DFT-PBEsol gives lead zirconate (Amm2, no. 38) (+0.75% uniaxial strain along [001]) a direction-averaged hole mass mh (harmonic mean) of 0.579 m_e, a strain energy of 0.341 meV/atom and a uniaxial stress σ (positive in tension) of 1.004 GPa. DFT (r2SCAN) gives ordered CdSe0.5Te0.5 (R3m, no. 160) a cell volume per atom of 32.0 Å^3/atom. MACE-MPA-0 (machine-learned potential) predicts that CoPt3Ni2Ti3 (Imm2, no. 44) (remark: without LO-TO splitting) has an ω_max(Γ) of 237 cm^-1. SevenNet-l3i5 (machine-learned potential) gives BaNi2Ge (P6_3/mmc, no. 194) an elastic stiffness coefficient c44 of 11.84 GPa, a Poisson's ratio (Hill) of 0.348, a polycrystalline longitudinal sound velocity of 3.970 km/s, an aggregate shear-wave velocity VS of 1.918 km/s and an elastic-constant Debye temperature TD of 232.0 K. DFT-PBEsol gives rock-salt cadmium telluride (-0.75% biaxial strain in the (110) plane) a DOS within ~0.2 eV of EF of 0.463 states/eV per atom, a ⟨vF⟩ of 5.921 10⁵ m/s, a strain energy of 0.954 meV/atom and a mean in-plane stress σ∥ (positive = tensile) of -0.645 GPa. TM predicts that ordered SnPbSe0.5Te1.5 (Cmmm, no. 65) (at 3 GPa) has a calculated bandgap energy of 0.00 eV. MACE-MPA-0+D3(BJ) (machine-learned potential) predicts that tiemannite (mercury selenide) has a cell volume per atom of 29.7 Å^3/atom. Experimentally, it has a volume of 27.98 Å³/atom (diffraction). HISS predicts that C3H3BrN2O3 (P2_1/m, no. 11) (+1% biaxial strain in the (001) plane, other dimensions held) (remark: doubtful) has a direction-averaged hole mass mh (harmonic mean) of 2.716 m_e.